DFT results

According to PBEsol, monoclinic Gd2O3 (C2/m, monoclinic) has an a-axis length of 14.00 angstrom, a unit cell dimension b of 3.543 angstrom, a lattice constant c of 8.694 angstrom, a ρ of 8.505 g/cc, a mean nearest-neighbor separation of 2.260 angstrom and a β (conventional cell) of 100.0 deg. In experiments on it, a = 14.06, b = 3.572, c = 8.75 Å (powder X-ray diffraction, on the paper's own axes) and the density is 8.298 g/cm³ (monoclinic).
According to r2SCAN, BaAg2Ge2 (I4/mmm, tetragonal) has an a-axis length of 4.627 angstrom, a lattice constant c of 10.72 angstrom, a ρ of 7.211 g/cc, a mean nearest-neighbor separation of 2.792 angstrom, a shortest Ge nearest-neighbour distance of 2.510 angstrom and a maximum first-shell bond length around germanium of 2.717 angstrom. In experiments on BaAg2Ge2 (I4/mmm), a = 4.58, c = 10.69 Å (ThCr2Si2 type).
At the r²SCAN+rVV10 level, NiSbSe4 (C2/m, monoclinic) shows an a-axis length of 11.73 angstrom, a unit cell dimension b of 3.683 angstrom, a lattice constant c of 6.329 angstrom, a ρ of 6.134 g/cc, a mean nearest-neighbor separation of 2.473 angstrom and a β (conventional cell) of 100.7 deg.
According to r²SCAN+rVV10, ZrNbSe4 (P2/m, monoclinic) (-3% [001] uniaxial strain) has an a-axis length of 6.248 angstrom, a unit cell dimension b of 3.648 angstrom, a lattice constant c of 6.120 angstrom, a ρ of 5.952 g/cc, a mean nearest-neighbor separation of 2.616 angstrom and a shortest Zr nearest-neighbour distance of 2.655 angstrom.
At the r2SCAN level, Ta4Mo3Ir (Pmmm, orthorhombic) shows an a-axis length of 3.226 angstrom, a unit cell dimension b of 4.527 angstrom, a lattice constant c of 9.029 angstrom, a ρ of 15.16 g/cc, a mean nearest-neighbor separation of 2.757 angstrom and a shortest Ta nearest-neighbour distance of 2.734 angstrom.
At the r²SCAN+rVV10 level, GeClBr (C2/m, monoclinic) (6 GPa) shows an a-axis length of 11.16 angstrom, a unit cell dimension b of 3.735 angstrom, a lattice constant c of 6.820 angstrom, a ρ of 4.472 g/cc, a mean nearest-neighbor separation of 2.521 angstrom and a shortest Ge nearest-neighbour distance of 2.445 angstrom.
At the HSE06 level, pyrite PtN2 shows an a-axis length of 4.783 angstrom, a ρ of 13.54 g/cc, a mean nearest-neighbor separation of 1.632 angstrom, a shortest Pt nearest-neighbour distance of 2.066 angstrom and a maximum first-shell bond length around platinum of 2.066 angstrom. When it is measured, a = 4.804 Å (synchrotron X-ray diffraction).
According to HSE06, Sr2ScO3F (P4/nmm) has an a-axis length of 4.055 angstrom, a lattice constant c of 12.90 angstrom, a ρ of 4.495 g/cc and a mean nearest-neighbor separation of 2.203 angstrom.
At the HSE06 level, SrLa2SnO6 (R-3, rhombohedral) shows an a-axis length of 6.117 angstrom, a lattice constant c of 14.53 angstrom, a ρ of 6.141 g/cc and a mean nearest-neighbor separation of 2.174 angstrom.
At the HSE06 level, BeZnGe2N4 (I-4, tetragonal) shows an a-axis length of 6.151 angstrom, a unit cell dimension b of 8.637 angstrom, a lattice constant c of 4.350 angstrom, a ρ of 5.603 g/cc and a mean nearest-neighbor separation of 1.843 angstrom.
At the r2SCAN level, FeZn6 (Fm-3m, cubic) (ferromagnetically ordered) shows an a-axis length of 7.396 angstrom, a ρ of 7.356 g/cc and a mean nearest-neighbor separation of 2.615 angstrom.
According to r2SCAN, In2B2NAs3 (Amm2) (at 9 GPa) has an a-axis length of 2.750 angstrom, a unit cell dimension b of 7.069 angstrom, a lattice constant c of 13.05 angstrom, a ρ of 6.418 g/cc, a mean nearest-neighbor separation of 2.011 angstrom and a shortest N nearest-neighbour distance of 1.496 angstrom.
At the r2SCAN level, MgMn4Se2Te3 (I-4m2, tetragonal) (ferromagnetically ordered) shows an a-axis length of 4.406 angstrom, a lattice constant c of 30.76 angstrom, a ρ of 4.365 g/cc and a mean nearest-neighbor separation of 2.655 angstrom.
At the r2SCAN level, Sb2Te3 (R-3c, rhombohedral) (-1% [1-100] uniaxial strain) shows an a-axis length of 7.741 angstrom, a lattice constant c of 21.80 angstrom, a ρ of 5.330 g/cc, a mean nearest-neighbor separation of 2.875 angstrom, a maximum first-shell bond length around antimony of 3.507 angstrom and an avg. transverse strain εT of 4.275 %. When unstrained Sb2Te3 (R-3m) is measured, the density is 6.49 g/cm³.
At the r2SCAN level, CdSc2SnO6 (R3, rhombohedral) (+1% [0001] uniaxial strain) shows an a-axis length of 5.420 angstrom, a lattice constant c of 14.71 angstrom, a ρ of 5.552 g/cc, a mean nearest-neighbor separation of 2.076 angstrom, a shortest Sc nearest-neighbour distance of 2.057 angstrom and a maximum first-shell bond length around scandium of 2.216 angstrom.
According to HSE06+D3, ZrSn2S4Se2 (C2/m, monoclinic) (+1.5% (001) biaxial strain) has an a-axis length of 19.52 angstrom, a unit cell dimension b of 3.751 angstrom, a lattice constant c of 6.134 angstrom, a ρ of 4.547 g/cc, a mean nearest-neighbor separation of 2.604 angstrom and a shortest S nearest-neighbour distance of 2.574 angstrom.